When cubic Al$_3$Sn in Pm$\bar{3}$n is calculated with WC, the V/N is 19.7 Å³ per atom.
When cubic TlPbBr$_3$ in Pm$\bar{3}$m is calculated with PBE (remark: without LO-TO splitting), the top zone-centre optical mode is 87 cm^-1.
When cubic Co$_2$FeSi in Fm$\bar{3}$m is calculated with LDA, the calculated bandgap is 0.00 eV.
When hexagonal Pt$_6$GeSi$_2$ in P$\bar{6}$2m is calculated with PBEsol, the mean density of states in a window of roughly ±0.2 eV centred on E$_F$ is 0.207 states/eV per atom.
When tetragonal MnO$_2$ in P4$_2$nm is calculated with CHGNet 0.3.0 (machine-learned potential), the V/N is 9.8 Å³ per atom. Experimentally, MnO2 (P42/mnm) has a volume of 9.21 Å³/atom (diffraction).
When ferroelectric orthorhombic ZrO$_2$ (+2% (001) biaxial strain, out-of-plane dimension fixed) is calculated with vdW-DF-cx, the calculated minimum direct energy gap is 4.012 eV. In the lab, unstrained ZrO2 (monoclinic, P21/c) shows a smallest direct gap of 5.3 eV (electron energy loss spectroscopy).
We ran WC on cubic LiZnP in F$\bar{4}$3m and found that its calculated minimum direct energy gap is 1.595 eV.
When monoclinic Cr$_3$CoAs$_4$ in P2/m is calculated with PBEsol, the magnetic moment per atom is 0.85 Bohr magnetons per atom.
When NaLiNb2O6 in R3 is calculated with PBE, the hole conductivity effective mass (directional harmonic mean) is 2.891 m0.
When a 2D sheet of GaCl$_3$ is calculated with LDA, the ionisation energy is 8.16 eV.
We ran PET-OMAD-S (machine-learned potential) on CdHgTe2 in P3m1 (-0.5% uniaxial strain along [11-20]) and found that its lowest optical-branch frequency at the BZ center (negative for an imaginary mode) is 19.18 cm^-1.
When trigonal MgZn$_3$O$_4$ in P3m1 (under uniaxial strain of -0.8% in the [1$\bar{1}$00] direction) is calculated with LDA, the lattice parameter along the a axis is 3.197 Å, the lattice parameter c is 10.27 Å, the crystallographic density D$_x$ is 5.166 g/cc, the average nearest-neighbor distance is 1.949 Å, the shortest O–X distance (X in the first shell) is 1.938 Å and the first-shell O bond distance (max.) is 1.962 Å.
We ran PBEsol on orthorhombic AuAg$_2$Sn in Amm2 (remark: doubtful: it includes the strain energy of another functional's geometry) and found that its E$_{form}$ is -0.05 eV atom⁻¹.
When monoclinic BaPbN$_2$C$_2$S$_2$Cl$_2$ in Pm is calculated with HSE06@PBE, the calculated minimum direct energy gap is 3.987 eV.
When rhombohedral LiBiTi$_2$O$_6$ in R3 is calculated with MACE-MPA-0 (machine-learned potential), the E$_{form}$ is -2.59 eV atom⁻¹.
When trigonal SnC in P3m1 is calculated with PBE, the energy relative to the P63mc phase is 0.27 meV atom⁻¹.
When cubic TaZn$_3$ in Pm$\bar{3}$m is calculated with r²SCAN+rVV10, the V/N is 14.6 Å³ per atom.
When BaSrSnTiO6 in F-43m (at 5 GPa) is calculated with PBEsol, the V/N is 12.6 Å³ per atom.
When a 2D sheet of CoNiBr$_4$ (+2.25% equibiaxial in-plane strain) is calculated with r2SCAN, the magnetic moment per atom is 0.83 Bohr magnetons per atom.
When HfTi3AlN3 in P-3m1 (+1% uniaxial strain along [0001]) is calculated with HSE06, the calculated bandgap is 0.00 eV.
When monoclinic Hf$_2$ZrS$_6$ in C2/m is calculated with PBE+D3(BJ), the shortest Hf–X distance (X in the first shell) is 2.534 Å and the first-shell Hf bond distance (max.) is 2.538 Å.
When hexagonal Cu$_2$NiSe$_3$ in P$\bar{6}$m2 (1.5 GPa) is calculated with HSE06, the calculated bandgap is 0.00 eV.
We ran r2SCAN on delafossite LaCuO$_2$ (ε$_{biax}$ = +0.75% in the (0001) plane) and found that its V/N is 18.3 Å³ per atom. Experiment gives unstrained LaCuO2 (R-3m) a volume of 18.10 Å³/atom (diffraction).
When trigonal SnC$_5$Si$_2$ in P3m1 is calculated with PW91, the E$_{form}$ is 0.82 eV atom⁻¹.